Simulation summary

r2SCAN+D3(BJ) gives the (010) surface plane of Ag2CdSiSeTe3 (Cm) (4.4 Å film) a calculated smallest direct gap of 2.080 eV.
r2SCAN+rVV10 gives the (010) surface plane of Ga3BNAs3 (Cm) (3.7 Å film) a calculated smallest direct gap of 2.205 eV.
HISS gives the (010) surface plane of Ge3Se2Te (P21/m) (4.0 Å film) a calculated smallest direct gap of 2.258 eV.
hybrid DFT (HSE06) predicts that CdSiN2 (I-42d) has a calculated smallest direct gap of 3.614 eV.
sX-LDA gives the (11-20) surface plane of ordered Mg0.4Cd0.6S0.6Te0.4 (R3m) (8.5 Å film) a calculated smallest direct gap of 2.011 eV.
N12-SX predicts that KBr3 (P-1) has a calculated smallest direct gap of 2.358 eV.
Experimentally, Zn0.8Mg0.2O (alloy, Fm-3m) has a smallest direct gap of 4.73 eV (film, abstract says band gap). hybrid DFT (HSE06) gives MgZn4O5 (Immm) a calculated smallest direct gap of 3.140 eV.
DFT (PBEsol) predicts that Cd3Zn2SSe4 (R3m) has a calculated smallest direct gap of 0.600 eV.